Computed values

Formula & Space group & System & Theory & Result & observed \\
\hline
blue gold (AuIn$_{2}$) & - & at 8 GPa & PBEsol & DOS within ~0.2 eV of E$_{F}$ 0.295 states/eV per atom; average Fermi velocity 12.55 10⁵ m/s; direction-averaged Drude plasma frequency 7.800 eV; orientationally averaged ρλ figure of merit 11.01 10⁻¹⁶ Ω m² & - \\
Nb & Im-3m & at 5 GPa & PBEsol & DOS within ~0.2 eV of E$_{F}$ 1.428 states/eV per atom; average Fermi velocity 5.911 10⁵ m/s; direction-averaged Drude plasma frequency 9.665 eV; orientationally averaged ρλ figure of merit 3.753 10⁻¹⁶ Ω m² & Nb (Im-3m) at ambient pressure: plasma energy = 7.91 eV (from infrared Drude fit, optical), product of resistivity and mean free path = 3.7 10⁻¹⁶ Ω m² (the empirical constant of Goodman and Kuhn) \\
CuAl$_{4}$ & I4/mmm & - & PBE+rVV10L & DOS within ~0.2 eV of E$_{F}$ 0.347 states/eV per atom & - \\
NbTiCN & P3m1 & at the lattice parameters of NbMoCN & PBEsol & DOS within ~0.2 eV of E$_{F}$ 0.600 states/eV per atom; average Fermi velocity 3.145 10⁵ m/s; direction-averaged Drude plasma frequency 4.338 eV; ω$_{p}$ (basal plane) 4.787 eV; unscreened plasma frequency along c 3.262 eV; orientationally averaged ρλ figure of merit 9.575 10⁻¹⁶ Ω m² & - \\